Formula & Space group & Case & Method & Remark & Result & lab value \\
\hline
tetragonal rutile VO2 & - & - & RPBE & - & magnetic moment 0.33 μB/atom & - \\
Rb2PdC2 (11-20) & P-3m1 & t_film = 8.0 Å & DFT (PBE) & - & ionization potential 2.35 eV & - \\
Bi5SbSe9 & - & sheet & PET-MAD-S 1.6 (machine-learned potential) & - & formation energy -0.39 eV/atom & - \\
Hf2Al & I4/mcm & - & DFT (PBE) & - & lattice constant a 6.823 Å; lattice constant c 5.258 Å; density 10.42 g/cm³; mean distance to the nearest neighbour 2.814 Å; mean distance from Al to its 10 nearest neighbours 2.851 Å & a = 6.775 Å (polycrystal, X-ray powder diffraction), density = 10.283 g/cm³ (X-ray) \\
ordered AlAs0.5Sb0.5 & R3m & neutral Al-on-Sb antisite defect, 28-atom supercell & DFT (PBEsol) & - & mean outward shift of the defect site's first shell of neighbours -0.095 Å; largest shift of a host atom 0.194 Å & - \\
ordered Zr0.5Ti0.5 & C2/m & - & DFT (PBE) & - & density of states within about 0.4 eV of the Fermi level 1.348 states/eV per atom; Drude plasma energy (mean over directions) 3.626 eV; resistivity times mean free path, ρλ (mean over directions) 12.05 10⁻¹⁶ Ω m²; energy of mixing from Zr and Ti in the P63/mmc structure 54.57 meV/atom & - \\
In2Bi (11-20) & P-6m2 & t_film = 8.1 Å & DFT (LDA) & - & density of states within about 0.2 eV of the Fermi level 0.532 states/eV per atom & - \\
Cu3Sn (0001) & P6_3/mmc & t_film = 4.3 Å & vdW-DF-cx & doubtful: it includes the strain energy of another functional's geometry & surface energy 1.43 J/m2 & - \\
Li2CuMoWO8 & P1 & neutral Cu-on-Li antisite defect (site 2 of 2), 26-atom supercell & r2SCAN+rVV10 & - & net spin moment of the cell 2 μB; largest spin moment on one atom 0.513 μB & - \\
CdSn5O6 & Pm & - & PBE+D3(BJ) & - & formation energy -1.25 eV/atom & - \\
B3As2Sb (11-20) & P3m1 & t_film = 3.5 Å & DFT (r2SCAN) & - & surface energy 0.96 J/m2 & - \\
ordered WGe0.5Si1.5 (010) & Amm2 & t_film = 6.9 Å & DFT (PBEsol) & - & work function 4.41 eV & - \\
AgAlTe2 & R-3m & - & DFT (PBE) & - & lattice constant a 4.092 Å; lattice constant c 20.73 Å & - \\
zinc-blende CdS (110) & F-43m & t_film = 16.5 Å & PBE+D3(BJ) & doubtful: it includes the strain energy of another functional's geometry & surface energy 0.53 J/m2 & - \\
LaAgO2 & P63/mmc & (11-20) surface, 3.8 Å film & PBE+D3(BJ) & - & ionization potential 4.52 eV & - \\
α-quartz GeO2 & P3_221 & neutral O vacancy defect, Ge-rich limit, 27-atom supercell & DFT (LDA) & - & formation energy 0.59 eV & - \\
Ti2NbAl9 & C2/m & - & DFT (PBE) & - & density of states within about 0.4 eV of the Fermi level 0.353 states/eV per atom & - \\
Te2GeO6 (010) & P2_1/c & t_film = 6.9 Å & HSE06@PBE & - & electron affinity 3.66 eV & - \\
stishovite (SiO2) & P42/mnm & (110) surface, 6.0 Å film & DFT (r2SCAN) & - & ionization potential 8.49 eV & SiO2 (amorphous): ionisation energy = 9.4 eV \\
L10 VIr & P4/mmm & biaxially strained by +0.75% in the (001) plane & DFT (PBEsol) & - & density of states within about 0.4 eV of the Fermi level 1.062 states/eV per atom & - \\
In5GaSe6 & Cm & - & PBE+D3(BJ) & - & mean spacing of the layers 8.243 Å & - \\
GeTe & - & film with its surfaces parallel to the (11-20) planes, ca. 8 Å thick, outermost germanium exchanged for tin & hybrid DFT (HSE06) & doubtful: the step to a band edge, which was taken from another method's bands, may not hold here & theoretical band gap 0.65 eV & - \\
Na3As-type Li3P (11-20) & - & t_film = 4.2 Å & DFT (PBE) & - & electron affinity 2.27 eV & - \\
NaLiI6O16 & P-4 & neutral O vacancy defect (site 4 of 4), 24-atom supercell & hybrid DFT (HSE06) & - & theoretical widest gap near the Fermi level 1.803 eV; theoretical gap between filled and empty levels 1.803 eV & - \\